At the DFT (PBE) level, GeCSi₆ [Pm] (-1.5% (001) biaxial strain) shows a volume of 17.6 Å3/atom.
At the SevenNet-l3i5 (machine-learned potential) level, W₃MoO₁₂ [Pmm2] shows a volume of 14.5 Å3/atom.
At the DFT (PBE) level, Ba₃HfZr₂O₉ [Cmmm] (+1% (001) biaxial strain) shows a volume of 15.3 Å3/atom.
According to r²SCAN+rVV10, BTaC₂ [P6₃mc] has a volume of 10.6 Å3/atom.
According to DFT (PBE), 4H-SiC [P6₃mc] (+1.5% (0001) biaxial strain) has a volume of 10.8 Å3/atom. In the lab, unstrained SiC (R3m) shows a volume of 10.33 Å³/atom (diffraction).
According to DFT (LDA), Pb₃ZrTi₂O₉ [P4/mmm] has a volume of 12.5 Å3/atom.
At the PET-OMat-S (machine-learned potential) level, Y₆AlC₂Pb [P4/mmm] (-2% (001) biaxial strain) shows a volume of 22.7 Å3/atom.
At the DFT (PBEsol) level, HfPt₆Si₆ [P6/mmm] (at 10 GPa) shows a volume of 14.6 Å3/atom.
According to DFT (PBEsol), Co2HfGa2 [I4/mmm] has a volume of 14.2 Å3/atom.
According to DFT (PBE), anatase-type ZrO₂ has a volume of 14.7 Å3/atom. Experimentally, ZrO2 (P21/c) has a volume of 11.88 Å³/atom (diffraction).
At the MACE-MPA-0 (machine-learned potential) level, NiAl [R3̄m] shows a volume of 13.1 Å3/atom. Experimentally, NiAl (Pm-3m) has a volume of 11.96 Å³/atom (diffraction).
At the DFT (LDA) level, AlBSb₂ [Amm2] shows a volume of 21.7 Å3/atom.
According to DFT (LDA), VTiGe₂ [P6̄m2] has a volume of 14.5 Å3/atom.
At the DFT (PBEsol) level, Ni₃In₂Bi₂ [C2/m] (+1.5% (100) biaxial strain) shows a volume of 19.2 Å3/atom.
At the DFT (PBEsol) level, SnSiO4 [P2] (-1.5% uniaxial strain along [100]) shows a volume of 14.0 Å3/atom.
At the DFT (PBEsol) level, CuAu-ordered InGaP₂ shows a volume of 22.6 Å3/atom.